[PBEsol+DMFT] SV [Pnma], biaxial ε∥ = -1%, (001) plane: maximum dynamically screened moment of a d shell in the paramagnetic state = 0.355 μB, highest instantaneous on-site magnetic moment of the d electrons = 1.870 μB, quasiparticle mass enhancement 1/Z = 1.443
[DFT (PBEsol)] Al2C4Nb5Ti [P3m1]: volume = 13 Å^3/atom
[PET-MAD-S 1.6 (machine-learned potential)] AuZn4Zr [P6/mmm], (11-20) biaxial strain, ε∥ = +1.6%, ε⊥ = 0 (remark: without LO-TO splitting): highest optical phonon frequency at Γ = 222 cm^-1
[r2SCAN meta-GGA] Ag2Ca4IrN2Rh [I4/mmm]: volume = 19 Å^3/atom
[HSE06 hybrid DFT] Li4MgN2 [R-3m] (remark: doubtful: it includes the strain energy of another functional's geometry): enthalpy of formation = -0.3 eV per atom
[HSE12s] Cs4H4SSe2Te [Cm]: calculated band-gap energy = 3.6 eV
[r2SCAN meta-GGA] GaNSc2Zr [P4/mmm]: volume = 17 Å^3/atom
[DFT (PBEsol)] BiLaO6Sr2 [R-3]: K0 = 107 GPa
[HSEsol] CoGaNi2 [P4/mmm]: volume = 11 Å^3/atom
[HSE06 hybrid DFT] InV2 [I4/mmm], biaxial ε∥ = -3%, (001) plane: volume = 15 Å^3/atom
[LAK] CaHfSb2 [R3m], on the lattice of CaTiSb2: calculated band-gap energy = 0.0 eV
[rSCAN] H6Mg2Sr [P-31m], biaxial ε∥ = -2.25%, (11-20) plane: calculated minimum direct band gap = 3.366 eV
[r2SCAN meta-GGA] Cs2O8IBr [I-4m2], +1.5% biaxial strain in the (001) plane: total energy per atom referenced to zero strain = 0.876 meV atom⁻¹, average of the two in-plane principal stresses (tension taken as positive) = 0.426 GPa
[DFT-LDA] GaNSc3 [P6_3/mmc]: volume = 16 Å^3/atom
[DFT (PBEsol)] rocksalt GaTe [Fm-3m] (remark: without LO-TO splitting): highest optical phonon frequency at Γ = 94 cm^-1; vs measured: GaTe (C2/m): highest zone-centre phonon 284 cm⁻¹ (Raman scattering)
[r2SCAN meta-GGA] SrC2-II [C2/c]: relative permittivity εr (electronic contribution, averaged over directions) = 3.360, directionally averaged long-wavelength refractive index = 1.833
[PET-MAD-S 1.6 (machine-learned potential)] CdS2Te2Zn3 [Pm]: K0 = 54 GPa
[AM05] CrB-type GeY: lowest zone-center optical phonon frequency (negative if imaginary) = 108.5 cm^-1
[r2SCAN meta-GGA] Pb2S2SnTe [P-3m1], at p = 2 GPa: ΔV/V = -3.540 %
[DFT (PBEsol)] CsScTe2 [R3m] (remark: without LO-TO splitting): highest optical phonon frequency at Γ = 234 cm^-1
[DFT (PBEsol)] AsGa3S3Sb2Zn3 [Cm] (remark: doubtful: the gap is so narrow that the bands may be crossed or inverted): calculated band-gap energy = 0.1 eV
[r2SCAN meta-GGA] Ge2MoNi2Pd [P4mm], uniaxial strain ∥ [001]: -0.5%: lattice parameter a = 3.615 Å, lattice parameter c = 6.214 Å, density = 9.512 g/cm^3, average nearest-neighbor distance = 2.419 Å, shortest bond length from Pd to its first coordination sphere = 2.472 Å, longest Pd–X distance (X = first-shell neighbor) = 3.182 Å
[rVV10] SnSb2S2Te2 [R3m]: enthalpy of formation = -0.3 eV per atom
[DFT (PBEsol)] half-Heusler LiPZn: lowest zone-center optical phonon frequency (negative if imaginary) = 236.0 cm^-1, lattice thermal conductivity at 300 K, averaged over x, y and z = 10.15 W m-1 K-1, orientation-averaged phonon thermal conductivity at 300 K for isotopically pure material = 10.38 W m-1 K-1
[RPA@r2SCAN] CoHf4Ru [I422]: enthalpy of formation = -0.3 eV per atom
[N12] Ag8Au2InSb [C2/m]: calculated band-gap energy = 0.0 eV
[HSE06 hybrid DFT] WAs2 [C2/m], +3% uniaxial strain along [010], other dimensions held (remark: without LO-TO splitting): highest optical phonon frequency at Γ = 305 cm^-1
[r2SCAN-L] FeB-type HfSi, at p = 5 GPa: volume = 16 Å^3/atom; vs measured: HfSi (Pnma) at ambient pressure: volume 16.97 Å³/atom (diffraction)
[WC] infinite-layer CuO2Sr [P4/mmm]: volume = 13 Å^3/atom
[HISS] AgAu5Sn2 [I4/mmm]: calculated band-gap energy = 0.0 eV
[DFT (PBEsol)] Ge2N2O [Cmc2_1]: maximum phonon frequency at Γ (simulation cell) = 881.1 cm^-1
[r2SCAN meta-GGA] AlGaP2 [R-3m], biaxial ε∥ = +3%, (0001) plane: total energy per atom referenced to zero strain = 20.53 meV atom⁻¹, average of the two in-plane principal stresses (tension taken as positive) = 5.077 GPa